DFT results

| compound | symmetry | functional | mean atomic volume [Å^3/atom] | measured |
|---|---|---|---|---|
| K5Bi4SbSe2S8 | R-3m | r2SCAN+rVV10 | 27.2 | - |
| KMnSiO2F4 | P-1 | r2SCAN+U | 15.7 | - |
| zinc metavanadate | Cmce | r2SCAN | 12.8 | ZnV2O6 (C2): volume = 11.07 Å³/atom (diffraction) |
| byströmite (magnesium antimonate) | - | r2SCAN | 11.2 | volume = 10.97 Å³/atom (diffraction) |
| SrLaMgSbO6 | P21 | HSE06 | 12.6 | - |
| LaZr4Ru3Sn | P4/nmm | r2SCAN | 21.5 | - |
| AuW2N3 | P-6m2 | r2SCAN | 11.4 | - |
| Sc3Hf4N8 | R-3m | r2SCAN | 11.8 | - |
| Zr5Al13Ge2 | I4/m | r2SCAN | 17.2 | - |
| SeS3 | P21 | r2SCAN+rVV10 | 26.9 | - |
| Mg2CdAs2 | P-3m1 | r2SCAN | 21.9 | - |
| Zn23Be8PtTe32 | P-42m | HSEsol | 26.2 | - |
| InGa3Te4 | Pm | r2SCAN+rVV10 | 31.8 | - |
| Cs3Bi2Ta3O12 | C2/m | r2SCAN+rVV10 | 20.0 | - |
| AlSbSe4 | I222 | r2SCAN+rVV10 | 31.0 | - |
| YAl3C3 | R3m | r2SCAN | 12.6 | - |
| Sr14Ni7O27 | P321 | r2SCAN | 13.1 | - |
| CsZr3N4 | R-3m | r2SCAN | 14.7 | - |
| CsZr16Se18 | Pmm2 | r2SCAN | 22.2 | - |
| Rb22Zn5As10O | P-1 | r2SCAN+rVV10 | 38.8 | - |
| Ba2SmSbO6 | Fm-3m | r2SCAN | 15.6 | volume = 15.37 Å³/atom (diffraction) |
| Be2Si2SbAs3 | Pmma | r2SCAN | 20.2 | - |
| HfTi3O8 | P21 | r2SCAN | 11.3 | - |
| Ni3InC | P63/mmc | r2SCAN | 11.4 | - |